DFT results

Compound; Symmetry; Case; Functional; Remark; Result; expt.
MnPtNi4; Cmmm, No. 65; -0.75% [100] uniaxial strain; GGA-PBEsol; -; net moment 1.00 μB per atom; -
HfZrVN3; P-6m2; -; r2SCAN+SOC; -; volume 10.8 Å³ per atom; -
Cu2TlAlOSe3; P1; -; SevenNet-0 (machine-learned potential); -; lowest optical phonon at the zone centre (negative if imaginary) 43.51 cm⁻¹; -
HfIn2Ga; I-4m2, No. 119; -; HSE06 hybrid DFT; -; energy of formation -0.18 eV per atom; -
A15 Nb3Rh; -; under biaxial strain of -1% in the (111) plane; GGA-PBEsol; without LO-TO splitting; top optical phonon 283 cm⁻¹; -
3R-niobium diselenide; -; under biaxial strain of +1% in the (0001) plane; GFN1-xTB (tight binding); "doubtful: it relaxed to a cell whose proportions differ from the given one's by over 8%; without LO-TO splitting"; top optical phonon 259 cm⁻¹; -
AgSbO2; Pnma; -; BLYP; -; mean electron mass 0.86 electron masses; -
CsMg4P3; P4/mmm, No. 123; -; GGA-PBEsol; -; volume 24.6 Å³ per atom; -
SnPS3; R-3; -; optB88-vdW; -; volume 24.7 Å³ per atom; SnPS3 (P21/c): volume = 22.66 Å³/atom (diffraction)
Pd3S; Cmcm, No. 63; -; MACE-MPA-0 (machine-learned potential); -; volume 16.0 Å³ per atom; -
LaNiSb; P63/mmc, No. 194; -; optB88-vdW; -; energy of formation -0.77 eV per atom; -
WTiN; C2/m; on the lattice of WMoN; GGA-PBEsol; -; "density of states within about 0.2 eV of the Fermi level 0.700 states/eV per atom; Drude plasma energy (mean over directions) 3.277 eV; resistivity times mean free path, ρλ (mean over directions) 12.80 10⁻¹⁶ Ω m²"; -
Ti2SSeTe2; Pm, No. 6; -; LDA+SOC; -; calculated band gap 0.00 eV; -
Co6Zn3SnPb2; Immm, No. 71; -; MACE-MPA-0 (machine-learned potential); -; "transverse speed of sound in a polycrystal 2.068 km/s; elastic Debye temperature 286.6 K"; -
TaCo2Ni; P4/mmm; -; GGA-PBEsol; -; net moment 0.19 μB per atom; -
LaLu2Zn; P4mm, No. 99; -; AM05; -; "density of states within about 0.2 eV of the Fermi level 1.078 states/eV per atom; mean Fermi velocity 2.850 10⁵ m/s"; -